First-principles data

Crystal	Symmetry	Case	Functional	Remark	Volume [Å³ per atom]	lab value
Sr4CdSnP2As2	Pm	-	MACE-MPA-0 (machine-learned potential)	-	30.4	-
Sr2OI2	Ibam	-	r2SCAN meta-GGA	-	32.2	volume 31.09 Å³/atom (173 K, diffraction)
Ba2IrCu	R3m	at 2 GPa	DFT-LDA	-	29.5	-
YZrSb	I4/mmm	-	r2SCAN meta-GGA	-	25.4	-
Sn2Si2Ge3C	Cmm2	-	r2SCAN meta-GGA	-	21.3	-
TiIrRh2	P4/mmm	-	PET-MAD-S 1.6 (machine-learned potential)	-	14.1	-
BaNb2O6	C2/m	-2.4% uniaxial strain along [001]	r2SCAN meta-GGA	-	15.4	unstrained BaNb2O6 (P21/c): volume 13.86 Å³/atom (diffraction)
YGa2Ge2	P-3m1	-	vdW-DF2	-	24.1	-
MoCu	Pmma	-	DFT-LDA	-	13.0	-
F	P6_3/m	at 1 GPa	r2SCAN+D3(BJ)	-	14.2	-
KRb2BiF6	R3	-	vdW-DF-cx	-	21.0	KRb2BiF6 (Fm-3m): volume 20.56 Å³/atom (diffraction)
PbZrO3	R-3	-	mBEEF	doubtful: it relaxed to a cell whose proportions differ from the given one's by over 8%	18.2	PbZrO3 (Pbam): volume 14.25 Å³/atom (300 K, diffraction)